1. Zn<sub>8</sub>S<sub>5</sub>Se<sub>2</sub>Te (P3m1), +1.5% biaxial strain parallel to (0001): TASK absorption edge at α = 10 μm⁻¹ 4.272 eV, spectral reflectance at 589 nm 16.06 %, RI at 589 nm 2.338, 589 nm extinction coefficient 0.006, RI at 193 nm 2.902, 193 nm extinction coefficient 1.368
2. PbTiGeO<sub>5</sub> (C2/c), 8 GPa: r²SCAN absorption edge at α = 10 μm⁻¹ 3.015 eV, spectral reflectance at 589 nm 18.45 %, RI at 589 nm 2.506, 589 nm extinction coefficient 0.000, RI at 193 nm 2.177, 193 nm extinction coefficient 1.140
3. Tl<sub>3</sub>SeO<sub>3</sub>F<sub>3</sub> (R3), at the lattice parameters of Tl<sub>3</sub>TeO<sub>3</sub>F<sub>3</sub>: HSE absorption edge at α = 10 μm⁻¹ 4.086 eV, spectral reflectance at 589 nm 9.160 %, RI at 589 nm 1.868, 589 nm extinction coefficient 0.000, RI at 193 nm 2.010, 193 nm extinction coefficient 0.595
4. Sc2Ge2O5 (P-3m1): HSE absorption edge at α = 10 μm⁻¹ 1.701 eV, spectral reflectance at 589 nm 21.88 %, RI at 589 nm 2.666, 589 nm extinction coefficient 0.460, RI at 193 nm 2.511, 193 nm extinction coefficient 1.995
5. MgAl<sub>2</sub>GeO<sub>6</sub> (R-3): TASK absorption edge at α = 10 μm⁻¹ 7.535 eV, spectral reflectance at 589 nm 5.604 %, RI at 589 nm 1.620, 589 nm extinction coefficient 0.000, RI at 193 nm 1.777, 193 nm extinction coefficient 0.000
6. Sc<sub>2</sub>In<sub>2</sub>P<sub>3</sub>F<sub>3</sub> (C2): GGA-PBEsol absorption edge at α = 10 μm⁻¹ 1.471 eV, spectral reflectance at 589 nm 36.36 %, RI at 589 nm 3.509, 589 nm extinction coefficient 1.313, RI at 193 nm 1.419, 193 nm extinction coefficient 1.544
7. SNF (P-42<sub>1</sub>c), 2 GPa: r²SCANh absorption edge at α = 10 μm⁻¹ 5.321 eV, spectral reflectance at 589 nm 10.17 %, RI at 589 nm 1.936, 589 nm extinction coefficient 0.000, RI at 193 nm 2.113, 193 nm extinction coefficient 0.977
8. AuS<sub>2</sub>Cl (C222<sub>1</sub>), uniaxial strain ∥ [100]: +0.5%: HSE06+D3 absorption edge at α = 10 μm⁻¹ 1.988 eV, spectral reflectance at 589 nm 37.22 %, RI at 589 nm 3.923, 589 nm extinction coefficient 0.870, RI at 193 nm 2.129, 193 nm extinction coefficient 0.833
9. ordered Cd<sub>0.75</sub>Hg<sub>0.25</sub>S (Amm2), +0.75% biaxial strain parallel to (010): v2-sregTM absorption edge at α = 10 μm⁻¹ 2.435 eV, spectral reflectance at 589 nm 20.91 %, RI at 589 nm 2.639, 589 nm extinction coefficient 0.325, RI at 193 nm 2.209, 193 nm extinction coefficient 1.514
10. body-centered cubic silver phosphate: HSE absorption edge at α = 10 μm⁻¹ 5.195 eV, spectral reflectance at 589 nm 8.690 %, RI at 589 nm 1.836, 589 nm extinction coefficient 0.008, RI at 193 nm 2.168, 193 nm extinction coefficient 0.452; vs experimental value: refractive index = 1.975 (powder, at 589 nm, grain immersion in index oils)
11. In<sub>4</sub>AlP<sub>3</sub>As<sub>2</sub> (Imm2): r²SCAN50 absorption edge at α = 10 μm⁻¹ 4.198 eV, spectral reflectance at 589 nm 20.96 %, RI at 589 nm 2.689, 589 nm extinction coefficient 0.000, RI at 193 nm 3.779, 193 nm extinction coefficient 1.612
12. Ba<sub>4</sub>O<sub>2</sub>TeSe (Amm2): HSE absorption edge at α = 10 μm⁻¹ 3.796 eV, spectral reflectance at 589 nm 14.70 %, RI at 589 nm 2.244, 589 nm extinction coefficient 0.000, RI at 193 nm 1.861, 193 nm extinction coefficient 1.361
13. MgZn5S6 (C222), -2% uniaxial strain along [001]: r²SCAN absorption edge at α = 10 μm⁻¹ 4.279 eV, spectral reflectance at 589 nm 17.21 %, RI at 589 nm 2.418, 589 nm extinction coefficient 0.000, RI at 193 nm 3.060, 193 nm extinction coefficient 2.115
14. zinc silicon phosphide (ZnSiP<sub>2</sub>) (Pna2<sub>1</sub>), uniaxial strain ∥ [100]: -1.5%: HSE absorption edge at α = 10 μm⁻¹ 3.498 eV, spectral reflectance at 589 nm 26.46 %, RI at 589 nm 3.119, 589 nm extinction coefficient 0.000, RI at 193 nm 2.217, 193 nm extinction coefficient 2.683; vs experimental value: unstrained ZnSiP2 (I-42d): refractive index = 3.06 (at 900 nm, in the basal plane, 300 K)
15. K<sub>2</sub>Zr<sub>2</sub>O<sub>5</sub> (C2/m), at the lattice parameters of K<sub>2</sub>Ti<sub>2</sub>O<sub>5</sub>: HSE absorption edge at α = 10 μm⁻¹ 6.336 eV, spectral reflectance at 589 nm 8.593 %, RI at 589 nm 1.829, 589 nm extinction coefficient 0.000, RI at 193 nm 2.374, 193 nm extinction coefficient 0.198
16. MgCdGe<sub>2</sub>O<sub>4</sub> (Pmm2): HSE06+D3 absorption edge at α = 10 μm⁻¹ 2.168 eV, spectral reflectance at 589 nm 21.35 %, RI at 589 nm 2.644, 589 nm extinction coefficient 0.410, RI at 193 nm 1.796, 193 nm extinction coefficient 0.859